Calculated properties

Within SevenNet-l3i5 (machine-learned potential), CuPt-ordered In0.5Ga0.5Sb in No. 160 is found to have a bulk modulus K of 32 GPa. Within MACE-MPA-0 (machine-learned potential), orthorhombic ordered Mg0.5Cd0.5SO4 in No. 38 is found to have a bulk modulus K of 61 GPa. tetragonal Al4AsBiSb2 in No. 121 was studied in PET-OMAD-S (machine-learned potential), where its bulk modulus K equals 51 GPa. orthorhombic AlGaNP in No. 17 was studied in r2SCAN, where its bulk modulus K equals 126 GPa. Hf3C2N in I4/mmm was studied in PBEsol, where its bulk modulus K equals 269 GPa. orthorhombic Co4Pd in No. 71 was studied in EAM (force field), where its bulk modulus K equals 175 GPa. AlNbO4 in Pbcn was studied in PBEsol, where its bulk modulus K equals 242 GPa. Within SevenNet-l3i5 (machine-learned potential), FeCoNi in P2/m is found to have a bulk modulus K of 159 GPa. Measurements on FeCoNi (alloy, Fm-3m) find a bulk modulus of 177 GPa (from single-crystal sound velocities). monoclinic Ge6Si5Sn in No. 6 was studied in GFN1-xTB (tight binding), where its bulk modulus K equals 74 GPa. Within MACE-MPA-0 (machine-learned potential), orthorhombic N5Sc3Y2 in No. 71 is found to have a bulk modulus K of 187 GPa. Within PET-OMat-S (machine-learned potential), monoclinic ordered Sc0.6Ga0.4N in No. 12 is found to have a bulk modulus K of 194 GPa. Within PET-OMat-S (machine-learned potential), monoclinic BrCl5K6 in No. 12 is found to have a bulk modulus K of 15 GPa. Within SevenNet-l3i5 (machine-learned potential), cubic ordered Zn0.5Cd0.5In2O4 in No. 216 is found to have a bulk modulus K of 137 GPa. Within PET-OMat-S (machine-learned potential), monoclinic ordered Sc0.4In0.4Al0.1Ga0.1N in No. 6 is found to have a bulk modulus K of 179 GPa. Within PET-MAD-S 1.6+D3(BJ) (machine-learned potential), orthorhombic ordered Al0.5Ga0.5BN2 in No. 38 is found to have a bulk modulus K of 278 GPa. Sc3Al2N5 in Immm was studied in PET-OMat-S+D3(BJ) (machine-learned potential), where its bulk modulus K equals 225 GPa. Ge (germanium) was studied in PET-OMAD-S (machine-learned potential), where its bulk modulus K equals 64 GPa. In experiments on it, the bulk modulus is 74.9 GPa (298 K). Within PET-OMAD-S (machine-learned potential), rhombohedral Cd2Pb3S3Te2 in No. 160 is found to have a bulk modulus K of 56 GPa. tetragonal MoO3 (molybdic oxide) in No. 129 was studied in r2SCAN, where its bulk modulus K equals 106 GPa. Within r2SCAN, LiAg in R-3m is found to have a bulk modulus K of 46 GPa. Within PBEsol, In2Ga3As5 in Cm is found to have a bulk modulus K of 63 GPa. Within PBEsol, ScIn3O6 in R3 is found to have a bulk modulus K of 171 GPa. Within GFN1-xTB (tight binding), fluorite-type CoSi2 in Fm-3m is found to have a bulk modulus K of 173 GPa. Experimentally, CoSi2 (Fm-3m) has a bulk modulus of 158 GPa (298 K, 660 A film on Si(100), from fitted C11 and C12, Brillouin scattering). Within MACE-MPA-0 (machine-learned potential), rhombohedral ordered LiTa0.5Nb0.5O3 in No. 148 is found to have a bulk modulus K of 141 GPa. Within PET-OMAD-S (machine-learned potential), hexagonal CInScTa in No. 187 is found to have a bulk modulus K of 120 GPa. Within MACE-MPA-0 (machine-learned potential), Ga4AlAs5 in Imm2 is found to have a bulk modulus K of 68 GPa. Within PET-OMat-S (machine-learned potential), tetragonal NbPdY in No. 107 is found to have a bulk modulus K of 95 GPa. Within PBE, monoclinic O2STeZr2 in No. 4 is found to have a bulk modulus K of 113 GPa. Within PET-MAD-S 1.6+D3(BJ) (machine-learned potential), trigonal ordered ZnSe0.5Te0.5 in No. 156 is found to have a bulk modulus K of 56 GPa. zinc-blende InSb in F-43m was studied in PET-OMat-S (machine-learned potential), where its bulk modulus K equals 38 GPa. When it is measured, the bulk modulus is 46.6 GPa (293 K). Within PET-MAD-S 1.6 (machine-learned potential), AgCuSnSe3 in Cm is found to have a bulk modulus K of 53 GPa. Within PET-OMAD-S (machine-learned potential), monoclinic ordered Ge2Sn0.5Si0.5N4 in No. 6 is found to have a bulk modulus K of 143 GPa.